DFT results

Crystal & Symmetry & System & Method & Result & experiment \\
\hline
tetragonal CoPt3Ni2Si3 & No. 119 & - & r2SCAN & a-axis lattice constant 3.947 Å; c 16.64 Å; ρ_calc 10.84 g/cc; ⟨d_NN⟩ 2.395 Å & - \\
orthorhombic ordered InP0.4As0.4Sb0.2 & No. 44 & -1.5% biaxial strain in the (001) plane & PBE & a-axis lattice constant 4.307 Å; b-axis lattice constant 21.59 Å; c 6.260 Å; ρ_calc 5.178 g/cc; ⟨d_NN⟩ 2.626 Å; shortest P nearest-neighbour distance 2.576 Å & - \\
hexagonal PbSiC2 & No. 186 & - & PBEsol & a-axis lattice constant 3.386 Å; c 11.24 Å; ρ_calc 7.715 g/cc; ⟨d_NN⟩ 1.970 Å & - \\
rhombohedral CaFe3Al9 & No. 155 & - & PBE & a-axis lattice constant 7.316 Å; c 28.05 Å & - \\
Hg5SSe4 & R3m & -2% uniaxial strain along [0001] & PBEsol & a-axis lattice constant 4.336 Å; c 51.76 Å; ρ_calc 7.987 g/cc; ⟨d_NN⟩ 2.620 Å; shortest Se nearest-neighbour distance 2.644 Å; longest center-to-vertex distance in the Se coordination polyhedron 2.659 Å & - \\
rhombohedral CsNbF6 (cesium hexafluoroniobate) & No. 148 & -0.5% uniaxial strain along [0001] & PBEsol & a-axis lattice constant 7.985 Å; c 8.093 Å; ρ_calc 3.788 g/cc; ⟨d_NN⟩ 2.056 Å; shortest Nb nearest-neighbour distance 1.905 Å; longest center-to-vertex distance in the Nb coordination polyhedron 1.905 Å & unstrained CsNbF6 (R-3): a = 7.866, c = 8.162 Å (diffraction) \\
rhombohedral Li2MnTa3O8 & No. 160 & +2% uniaxial strain along [0001] & PBEsol & a-axis lattice constant 5.917 Å; c 15.83 Å; ρ_calc 7.679 g/cc; ⟨d_NN⟩ 2.005 Å; shortest Ta nearest-neighbour distance 2.025 Å; longest center-to-vertex distance in the Ta coordination polyhedron 2.137 Å & - \\
wurtzite indium(III) phosphide & - & -2% biaxial strain in the (11-20) plane & PBEsol & a-axis lattice constant 4.101 Å; c 6.667 Å; ρ_calc 4.897 g/cc; ⟨d_NN⟩ 2.516 Å; shortest P nearest-neighbour distance 2.516 Å; longest center-to-vertex distance in the P coordination polyhedron 2.530 Å & InP (P63mc): a = 4.142, c = 6.801 Å (nanostructure, X-ray diffraction); unstrained InP (F-43m): density = 4.79 g/cm³ (300 K) \\
orthorhombic Nb3MoSe8 & No. 25 & -1.5% biaxial strain in the (010) plane & rev-vdW-DF2 & a-axis lattice constant 3.365 Å; b-axis lattice constant 12.94 Å; c 5.834 Å; ρ_calc 6.578 g/cc; ⟨d_NN⟩ 2.576 Å; shortest Mo nearest-neighbour distance 2.553 Å & - \\
BaSrF2Cl2 & Imma & +0.75% uniaxial strain along [001] & r2SCAN & a-axis lattice constant 6.020 Å; b-axis lattice constant 6.060 Å; c 14.29 Å; ρ_calc 4.253 g/cc; ⟨d_NN⟩ 2.749 Å; shortest Cl nearest-neighbour distance 3.161 Å & - \\
orthorhombic Hf3Mn2Cu9P7 & No. 38 & - & PBE & a-axis lattice constant 3.672 Å; b-axis lattice constant 25.09 Å; c 6.344 Å & - \\
Sn4S5Se3 & Cm & - & PBEsol & a-axis lattice constant 12.76 Å; b-axis lattice constant 7.551 Å; c 7.375 Å; ρ_calc 4.951 g/cc; ⟨d_NN⟩ 2.608 Å; lattice parameter β (conventional cell) 124.6 degrees & - \\
trigonal HfSeTe & No. 156 & - & PBE+D3(BJ) & a-axis lattice constant 3.798 Å; c 6.381 Å; ρ_calc 8.020 g/cc; ⟨d_NN⟩ 2.735 Å & - \\
trigonal YYbAl2O6 & No. 164 & - & PBEsol & a-axis lattice constant 3.407 Å; c 11.37 Å; ρ_calc 5.984 g/cc; ⟨d_NN⟩ 1.926 Å; shortest Y nearest-neighbour distance 2.232 Å; longest center-to-vertex distance in the Y coordination polyhedron 2.232 Å & - \\
cubic WGeO4 & No. 216 & at 1.5 GPa & PBEsol & a-axis lattice constant 8.943 Å; ρ_calc 2.976 g/cc; ⟨d_NN⟩ 1.827 Å; mean bond length between the Ge site and its 4 nearest neighbours 2.099 Å & - \\
tetragonal IrCoNiSi6 & No. 107 & +1.5% biaxial strain in the (001) plane & PBE & a-axis lattice constant 3.927 Å; c 16.48 Å; ρ_calc 6.252 g/cc; ⟨d_NN⟩ 2.368 Å; shortest Co nearest-neighbour distance 2.332 Å; longest center-to-vertex distance in the Co coordination polyhedron 2.373 Å & - \\